With r2SCAN, we obtain for Ga substituting for Al (5-fold site) in Al2O3 (R3m) (1 in 14) a substitution energy of 3.53 eV.
Experiment gives undoped LaCl3 (P63/m) a band gap of 7.0 eV. Calculations on a bromine atom occupying a chlorine lattice site (Br<sub>Cl</sub>) in hexagonal lanthanum trichloride (1 in 18) with rSCAN yield a calculated widest gap near the Fermi level of 4.825 eV and a calculated gap between filled and empty levels of 4.825 eV.
With PBE, we obtain for a sheet of SbNbS4 (P2/m) (3 layers) a work function of 5.61 eV.
With PET-OMat-S (machine-learned potential), we obtain for tetragonal Al1 Co2 Fe1 (P4/mmm, tetragonal) a volume of 11.6 Å³/atom.
Calculations on a neutral germanium monovacancy (V<sub>Ge</sub>) in α-quartz germanium(IV) oxide (27-atom cell) with PBEsol yield a mean outward shift of the defect site's first shell of neighbours of -0.210 Å and a largest shift of a host atom of 0.625 Å.
With MS2, we obtain for the (10-10) surface of hcp Al (P63/mmc) (14.8 Å film) a density of states within about 0.4 eV of the Fermi level of 0.438 states/eV per atom.
Calculations on trigonal ordered Cd<sub>0.75</sub>Zn<sub>0.25</sub>S (P3m1, trigonal) with revPBE yield a calculated widest gap near the Fermi level of 1.409 eV and a calculated gap between filled and empty levels of 1.409 eV.
With MACE-MPA-0+D3(BJ) (machine-learned potential), we obtain for a tellurium atom occupying an arsenic lattice site (Te<sub>As</sub>) in tetragonal As1 Ga2 In1 P2 (I-4m2, tetragonal) (1 in 5) a substitution energy of 0.15 eV.
With PBEsol, we obtain for a neutral Br-on-Ag antisite in NaAgClBr (R3m) (28-atom cell) a mean outward shift of the defect site's first shell of neighbours of 0.222 Å and a largest shift of a host atom of 0.582 Å.
With PBEsol, we obtain for a (100) slab of tetragonal barium zirconium oxide (BaZrO<sub>3</sub>) (I4/mcm, tetragonal) (11.9 Å film) an ionization energy of 5.98 eV.
With PBE, we obtain for a (001) slab of monoclinic ordered Ge<sub>0.5</sub>Si<sub>0.5</sub>O<sub>2</sub> (P2/c, monoclinic) (7.0 Å film) a surface energy of 1.32 J/m2.
Calculations on a neutral native lithium interstitial (Li<sub>i</sub>) in cubic elemental lithium (Li) (Im-3m, cubic) (54-atom cell) with PBEsol yield a largest shift of a host atom of 1.021 Å.
With PET-OMat-S (machine-learned potential), we obtain for NbW3C4 (Imm2) (remark: without LO-TO splitting) a highest zone-center phonon frequency of 752 cm-1.
When PbWO4 (I41/a) is measured, the band gap is 3.9 eV (scheelite). Calculations on scheelite-type lead tungsten oxide with HSE06@PBE yield a calculated band gap of 4.36 eV.
Calculations on a (001) slab of rock salt columbium carbide (Fm-3m, cubic) (13.5 Å film) with PBEsol yield a density of states within about 0.2 eV of the Fermi level of 0.352 states/eV per atom.
Calculations on neutral gallium on the selenium site (Ga<sub>Se</sub>) in β-gallium monoselenide (32-atom cell, Se-rich) with LDA (remark: doubtful: it includes the strain energy of another functional's geometry) yield a formation energy of 3.87 eV.
With PET-OMAD-S (machine-learned potential), we obtain for the (11-20) surface of CdSnP2 (R3m) (6.3 Å film) a surface energy of 0.62 J/m2.
Calculations on a nitrogen atom occupying an oxygen lattice site (N<sub>O</sub>) (3-fold site) in tetragonal K3 Nb1 O8 (I-42m, tetragonal) (1 in 16) with optB86b-vdW (remark: doubtful: it includes the strain energy of another functional's geometry) yield a substitution energy of 2.77 eV.
Calculations on an antimony atom occupying a tellurium lattice site (Sb<sub>Te</sub>) (site 8 of 8) in monoclinic ordered W<sub>0.75</sub>Mo<sub>0.25</sub>Te<sub>2</sub> (Pm, monoclinic) (1 in 16) with LDA yield a density of states within about 0.4 eV of the Fermi level of 0.311 states/eV per atom.
With PBE, we obtain for Fe substituting for Cu in NiCuAl2 (Cm) (25% Fe) a lattice constant a of 8.923 Å, a lattice constant b of 2.892 Å, a lattice constant c of 4.150 Å, a mean distance from the doped site to its 13 nearest neighbours of 2.673 Å and a change in volume per atom of -1.009 %.
Calculations on a (110) slab of tetragonal Bi1 La1 O1 Te2 (P4/nmm, tetragonal) (4.2 Å film) with r2SCAN+D4 (remark: doubtful: it includes the strain energy of another functional's geometry) yield a surface energy of 0.39 J/m2.
With PBE, we obtain for Sb substituting for Pb in tetragonal PbTiO3 (P4mm) (12.5% Sb) (remark: doubtful) a net spin moment of the cell of 0.107 μB and a largest spin moment on one atom of 0.017 μB.
Calculations on a sulfur atom occupying a selenium lattice site (S<sub>Se</sub>) (next to 3 Mo) in hexagonal Mo1 Se4 Ti1 (P-6m2, hexagonal) (1 in 16) with PBE+D3(BJ) yield a substitution energy of -0.39 eV.
With PBE, we obtain for a (11-20) slab of trigonal silver gallate (AgGaO<sub>2</sub>) (P3m1, trigonal) (9.3 Å film) (remark: doubtful: it includes the strain energy of another functional's geometry) a surface energy of -0.57 J/m2.
With r2SCAN, we obtain for a (10-10) slab of rhombohedral ordered Sc<sub>0.5</sub>Ga<sub>0.5</sub>N (R-3m, rhombohedral) (4.5 Å film) an electron affinity of 2.79 eV.
With PBEsol, we obtain for a chlorine atom occupying an oxygen lattice site (Cl<sub>O</sub>) (next to 2 Ta) in monoclinic Nb1 O5 Ta1 (Pm, monoclinic) (1 in 20) a calculated widest gap near the Fermi level of 1.952 eV and a calculated gap between filled and empty levels of 0.000 eV.
With r2SCAN, we obtain for a two-dimensional crystal of Se4 Ta1 Zr1 (remark: doubtful) a density of states within about 0.4 eV of the Fermi level of 0.396 states/eV per atom.
Calculations on a (11-20) slab of rhombohedral Al1 N4 Sc1 Y2 (R-3m, rhombohedral) (4.9 Å film) with PBE yield a surface energy of 2.27 J/m2.
With PBEsol, we obtain for a scandium atom occupying a titanium lattice site (Sc<sub>Ti</sub>) (site 1 of 2) in orthorhombic O8 Ti3 V1 (Cmmm, orthorhombic) (1 in 6) a net spin moment of the cell of 0.997 μB and a largest spin moment on one atom of 0.557 μB.
With PET-OMat-S (machine-learned potential), we obtain for tetragonal niobium monophosphide (NbP) (I4<sub>1</sub>md, tetragonal) a formation energy of -0.98 eV/atom.
With PBEsol, we obtain for tetragonal Ni1 Ru1 (P4/mmm, tetragonal) a formation energy of 0.16 eV/atom.
Calculations on a (111) slab of cubic Cl6 Rb2 Sb1 (Fm-3m, cubic) (5.8 Å film) with PET-OMat-S (machine-learned potential) yield a surface energy of 0.04 J/m2.